HfNi2Si2 (space group I4/mmm), (100) surface, 3.8 Å film; DFT (PBE); average nearest-neighbor distance: 2.334 Å; film thickness t from the outermost nuclear positions: 2.386 Å; shortest interatomic contact: 2.241 Å
TaVO5 (space group P21/m), N substituting for O (site 2 of 5), 10% N; SCAN; total spin moment m$_{s}$ of the cell: 1 μB; highest spin magnetic moment among all atomic sites: 0.513 μB
Ta$_{2}$NbC$_{3}$ (space group P-3m1, No. 164), (10-10) face, 10.9-Å-thick slab; DFT-LDA; E$_{vac}$ − E$_{F}$: 4.47 eV
hafnium silicate (HfSiO$_{4}$) (space group P-6m2, No. 187); DFT (PBEsol); unit-cell edge length a: 5.815 Å; unit-cell edge length c: 9.423 Å
NbMoS$_{4}$ (space group Cm, No. 8), phosphorus-on-sulfur substitution (PS) (site 3 of 4), 1 of 24 replaced; rVV10; electronic DOS in a window of about ±0.4 eV centered on the Fermi energy: 0.557 states/eV per atom
ordered In$_{0.5}$Al$_{0.5}$Sb (space group P3m1, No. 156), (11-20) face, 11.2-Å-thick slab; MACE-MPA-0 (machine-learned potential); specific surface energy: 0.40 J/m^2
Na$_{3}$SI (space group Pm-3m, No. 221); DFT (PBE); heat of formation: -1.15 eV atom⁻¹
chalcopyrite CdGeAs2 (space group I-42d), (110) surface, 4.2 Å film; r2SCAN meta-GGA; specific surface energy: 0.48 J/m^2
Ca4F6BrCl (space group Pm); PET-MAD-S 1.6 (machine-learned potential); shear modulus (VRH average): 22.87 GPa; modulus of elasticity (Hill average): 58.71 GPa; max. Γ phonon freq. (computed cell): 382.3 cm^-1; formation energy referenced to the R3m phases of Ca$_{2}$F$_{3}$Cl and Ca$_{2}$F$_{3}$Br: 1.367 meV atom⁻¹
Mg$_{2}$GeSiN$_{4}$ (space group Pc, No. 7); DFT (PBEsol); unit-cell edge length a: 5.097 Å; unit-cell edge length b: 5.400 Å; unit-cell edge length c: 8.294 Å
zinc-blende SiGe (space group F-43m); HSE06 hybrid DFT; theoretical E$_{g}$: 1.12 eV; vs expt.: Si0.5Ge0.5 (alloy, amorphous): optical gap 1.45 eV (film, hydrogenated a-Si,Ge:H, about 50 at.% Ge, glow discharge, Tauc plot)
cesium iodide (CsI) (space group Fm-3m, No. 225); DFT (PBE); cell volume per atom: 60.7 Å3/atom; vs expt.: CsI (Pm-3m): volume 47.62 Å³/atom (diffraction)